## perovskite potassium zinc trifluoride in Pm$\bar{3}$m, -2% [001] uniaxial strain
DFT (PBEsol) results
frequency of the lowest Γ-point optical mode (negative values denote imaginary frequencies): 121.3 cm-1
average high-frequency dielectric constant: 2.406
directionally averaged long-wavelength refractive index: 1.551
extraordinary minus ordinary refractive index: -0.002
lab value: unstrained KZnF3 (Pm-3m): electronic permittivity 2.17 (single crystal, infrared reflectivity at room temperature), refractive index 1.53 (at 589 nm)